formula & space group & case & functional & remark & result & measured \\
\hline
SrVNO$_2$ & P4mm, No. 99 & - & MGGAC & doubtful & harmonic mean of the directional hole effective masses 1.429 mₑ & - \\
Ag$_2$LiAsTeSe$_3$ & P1, No. 1 & - & HISS+SOC & - & mean atomic volume 26.4 Å³ per atom & - \\
H$_3$SBr & R3m, No. 160 & - & HSE06+D3 & - & calculated VBM–CBM gap 5.74 eV & - \\
Mg$_4$SnS$_4$Te & R3m, No. 160 & - & AM05 & - & harmonic mean of the directional hole effective masses 0.404 mₑ & - \\
tetragonal BaO$_2$ & I4/mmm, No. 139 & -4.5% (110) biaxial strain & GGA-PBEsol & - & E$_{strained}$ − E$_{unstrained}$ 43.55 meV atom⁻¹; mean in-plane stress (negative in compression) -10.64 GPa & - \\
Be$_3$Zn$_3$Se$_5$Te & P3m1, No. 156 & - & PET-OMAD-S (machine-learned potential) & - & mean atomic volume 20.5 Å³ per atom & - \\
NbRu2Pt & P4/mmm & - & WC & - & density of states within about 0.2 eV of the Fermi energy 0.773 states/eV per atom; Fermi velocity averaged over the Fermi surface 4.589 10⁵ m/s & - \\
Pb2SSe & C2/m & -3% biaxial strain in the (001) plane & HSE12s & doubtful: the gap is so narrow that the bands may be crossed or inverted & calculated VBM–CBM gap 0.06 eV & unstrained PbS0.5Se0.5 (alloy, Fm-3m): band gap 0.33 eV (300 K) \\
LaPd$_2$Al & R$\bar{3}$m, No. 166 & - & HSE & - & density of states within about 0.2 eV of the Fermi energy 0.515 states/eV per atom; Fermi velocity averaged over the Fermi surface 6.471 10⁵ m/s; VRH shear modulus G 29.82 GPa; Hill-averaged Young's modulus 80.36 GPa; elastic modulus C$_{11}$ 145.6 GPa; elastic modulus C$_{12}$ 72.97 GPa & - \\
Zr$_4$Se$_3$S$_5$ & Cm, No. 8 & - & rVV10 & - & bulk modulus K 37 GPa & - \\
Y5In & P4/mmm & - & GGA-PBEsol & - & formation energy per atom -0.18 eV/atom & - \\
Ca$_4$MgTe$_5$ & Immm, No. 71 & +2% (001) biaxial strain & GGA-PBEsol & - & mean atomic volume 30.9 Å³ per atom & - \\
KMg$_4$As$_3$ & P4/mmm, No. 123 & - & PET-MAD-S 1.6+D3(BJ) (machine-learned potential) & - & frequency of the lowest Γ-point optical mode (negative values denote imaginary frequencies) 57.16 cm^-1 & - \\
MgZrCuAg & F$\bar{4}$3m, No. 216 & - & r²SCAN & - & formation energy per atom -0.13 eV/atom & - \\
SiAsN & P2$_1$3, No. 198 & - & r²SCAN & - & harmonic mean of the directional hole effective masses 0.359 mₑ; formation energy referenced to the Pa$\bar{3}$ phases of SiN$_2$ and SiAs$_2$ 451.8 meV atom⁻¹ & - \\
LiZnP & P4/nmm & - & GGA-PBEsol & - & frequency of the lowest Γ-point optical mode (negative values denote imaginary frequencies) 122.9 cm^-1 & - \\
RuCuAl & P4/nmm, No. 129 & - & SevenNet-0 (machine-learned potential) & without LO-TO splitting & highest-frequency Γ mode without LO–TO splitting 341 cm^-1 & - \\
CoAuCu & P3m1, No. 156 & under biaxial strain of +3% in the (11$\bar{2}$0) plane, other dimensions fixed & GGA-PBEsol & - & calculated VBM–CBM gap 0.00 eV & - \\
ScInS$_2$ & P6$_3$/mmc, No. 194 & - & GGA-PBEsol & - & frequency of the lowest Γ-point optical mode (negative values denote imaginary frequencies) 37.08 cm^-1 & - \\
Al$_5$C$_3$N & P6$_3$mc, No. 186 & - & GGA-PBEsol & - & mean atomic volume 11.3 Å³ per atom & volume 11.22 Å³/atom (diffraction) \\
TiTaW$_2$ & F$\bar{4}$3m, No. 216 & - & PET-OMAD-S (machine-learned potential) & - & VRH shear modulus G 46.95 GPa; Hill-averaged Young's modulus 131.0 GPa; elastic modulus C$_{11}$ 266.1 GPa; elastic modulus C$_{12}$ 180.2 GPa; elastic modulus C$_{44}$ 49.80 GPa; VRH Poisson's ratio 0.395 & - \\
K2CdBr2Cl2 & C2/m & -2.25% biaxial strain in the (001) plane, other dimensions held & GGA-PBEsol & without LO-TO splitting & highest-frequency Γ mode without LO–TO splitting 237 cm^-1 & - \\
Bi2SiO5 & Cmc21 & +2.4% shear strain between [001] and [010] & GGA-PBEsol & without LO-TO splitting & highest-frequency Γ mode without LO–TO splitting 1007 cm^-1 & - \\
LiTi$_2$Ir$_3$ & P4/mmm, No. 123 & - & HSE & - & mean atomic volume 13.8 Å³ per atom & - \\